First-principles data

With MACE-MPA-0 (machine-learned potential), we obtain for Sr3Sc2O7 (I4/mmm) a bulk modulus B of 107 GPa.
With PBEsol, we obtain for Ti4NbCo3 (P4/mmm, #123) an electronic density of states near the Fermi level (within about 0.2 eV) of 1.049 states/eV per atom, a spin polarization near the Fermi level of 4.07 %, a G_Hill of 35.95 GPa, an aggregate Young's modulus Y (VRH) of 99.82 GPa, an elastic modulus C11 of 244.6 GPa and an elastic modulus C12 of 142.8 GPa.
With r2SCAN, we obtain for Mo3N (R-3c, #167) a phonon contribution to the basal-plane electrical resistivity at 300 K of 48.13 μΩ cm, a c-axis ρ_e-ph at 300 K of 33.22 μΩ cm, an electron-phonon interaction constant lambda of 0.867 and a mean free path of electrons at 300 K of 2.355 nm.
With r2SCAN, we obtain for ScPd5Sb (P4/mmm, #123) a resistivity ρ at 300 K of 16.1 μΩ cm.
With PET-MAD-S 1.6 (machine-learned potential), we obtain for K2AgAuH6 (I4/mmm, #139) an elastic modulus C44 of 20.80 GPa, a largest normal-mode wavenumber at the simulation cell's Brillouin-zone center of 1788 1/cm, an enthalpy of mixing ΔH_mix from the I4/mmm end members KAuH3 and KAgH3 of -33.63 meV per atom, a polycrystalline Poisson's ratio ν (Hill average) of 0.176, a longitudinal sound speed in the polycrystalline material of 3.250 km s⁻¹ and an aggregate shear-wave velocity V_S of 2.039 km s⁻¹.
With HSE06, we obtain for Ti6IrBi (Pm-3) (+1.5% biaxial strain in the (001) plane) a mean atomic volume of 17.1 Å^3/atom.
With PET-OMat-S (machine-learned potential), we obtain for Ir2AgAuSn8 (I4/mmm, #139) a mean atomic volume of 24.0 Å^3/atom.
With r2SCAN, we obtain for BaAgCuAs2 (I-4m2, #119) (fixed BaMgCuAs2 cell) an electronic density of states near the Fermi level (within about 0.2 eV) of 0.529 states/eV per atom, an orientationally averaged unscreened plasma frequency of 4.229 eV, an unscreened plasma energy in the basal plane of 4.527 eV, a Drude plasma energy ħω_p along the c axis of 3.562 eV, a ρ_0λ averaged over transport directions of 15.30 10⁻¹⁶ Ω m² and a basal-plane resistivity scaling figure of merit (ρ_0λ) of 13.45 10⁻¹⁶ Ω m².
Calculations on Zr2TaRu6Al3 (Cmmm) with PET-OMAD-S (machine-learned potential) yield a min. optical phonon freq. at Γ (imag. as negative) of 110.8 1/cm.
With PBEsol, we obtain for ilmenite-type ZnSnO3 (R-3) a mean atomic volume of 11.4 Å^3/atom.
Calculations on rock-salt barium monotelluride with HSE06 yield a calculated band gap of 2.35 eV.
Calculations on RbIBrCl (R3m, #160) with RPA@r2SCAN yield an enthalpy of mixing ΔH_mix from the R-3m end members RbIBr2 and RbICl2 of 2.085 meV per atom.
Calculations on Ni2PtPd (P4/mmm, #123) with r2SCAN yield a crystal density of 13.37 g/cm3, a nearest-neighbor distance averaged over all atoms of 2.610 Å, a cell length a of 3.829 Å, a c-axis lattice parameter of 3.548 Å and a mean Ni-site bond distance (CN = 12) of 2.643 Å.
Calculations on Ba2MgInZn2Ga4 (C222, #21) (biaxially strained by -1% in the (001) plane) with r2SCAN+rVV10+SOC (remark: doubtful) yield an electronic density of states near the Fermi level (within about 0.2 eV) of 0.397 states/eV per atom.
Calculations on Zn4SSe2Te (P-4m2, #115) with Stillinger-Weber (force field) yield a min. optical phonon freq. at Γ (imag. as negative) of 75.62 1/cm.
Calculations on AgNaCdSiS4 (I-4, #82) with HSE06 yield an elastic modulus C13 of 38.88 GPa, an elastic modulus C33 of 71.83 GPa, an elastic modulus C44 of 16.27 GPa, a polycrystalline Poisson's ratio ν (Hill average) of 0.351, a longitudinal sound speed in the polycrystalline material of 4.476 km s⁻¹ and an aggregate shear-wave velocity V_S of 2.144 km s⁻¹.
With r2SCAN, we obtain for Ti2SeO (P-62m, #189) an electronic density of states near the Fermi level (within about 0.4 eV) of 0.236 states/eV per atom and a largest normal-mode wavenumber at the simulation cell's Brillouin-zone center of 427.4 1/cm.
Calculations on CsCl-type potassium hydride (Pm-3m, #221) ((001)-plane biaxial strain: +2.4%, cell clamped out of plane) with r2SCAN yield a static ε_r of 11.5.
With HSE06, we obtain for TiMoSi (Fmmm, #69) (fixed ZrMoSi cell) a calculated band gap of 0.00 eV.
With r2SCAN, we obtain for RuRh3Al4 (P4/mmm, #123) an electronic density of states near the Fermi level (within about 0.2 eV) of 0.203 states/eV per atom.
Calculations on Pb5Mg2S5Se2 (R3m, #160) with HSE06 yield a calculated band gap of 0.76 eV.
Calculations on Sn2PbGeSe2Te2 (Pm, #6) with optB86b-vdW yield an E_form of -0.31 eV/atom.
Calculations on Li2GeSe3 (Imm2, #44) with SevenNet-0 (machine-learned potential) yield a min. optical phonon freq. at Γ (imag. as negative) of 50.60 1/cm.
With r2SCAN+rVV10+SOC, we obtain for Cd3HgS2Te2 (P3m1, #156) (uniaxial [0001] strain of -1%) a mean atomic volume of 29.5 Å^3/atom.
Calculations on W2TiMoS8 (P3m1, #156) with r2SCAN (remark: doubtful: it includes the strain energy of another functional's geometry) yield an E_form of -1.05 eV/atom.
Calculations on CsBe4P3 (P4/mmm, #123) with PET-OMat-S (machine-learned potential) yield an E_form of -0.39 eV/atom.
With PBEsol, we obtain for TaWN (P4/nmm) an E_form of -0.84 eV/atom.
With rev-vdW-DF2, we obtain for RbSrCaO6I (R3, #146) (under 10 GPa pressure) a calculated band gap of 2.06 eV.
With PBEsol, we obtain for Ba2LaNbO6 (R-3, #148) (biaxially strained by +0.8% in the (0001) plane) (remark: without LO-TO splitting) a highest-frequency Γ mode without LO–TO splitting of 744 1/cm.
With PBEsol, we obtain for NaYSeTe (I2_12_12_1, #24) a crystal density of 4.218 g/cm3, a nearest-neighbor distance averaged over all atoms of 2.798 Å, a cell length a of 7.518 Å, a lattice parameter b of 7.545 Å, a c-axis lattice parameter of 8.842 Å and a mean Y-site bond distance (CN = 4) of 2.826 Å.
Calculations on ZrSi2-type hafnium disilicide (biaxially strained by +1% in the (010) plane) with r2SCAN yield a mean atomic volume of 16.4 Å^3/atom. Experimentally, unstrained HfSi2 (Cmcm) has a volume of 16.23 Å³/atom (diffraction).
With r2SCAN, we obtain for BeCdHgSe3 (Cm, #8) a m_e* of 0.11 m_0.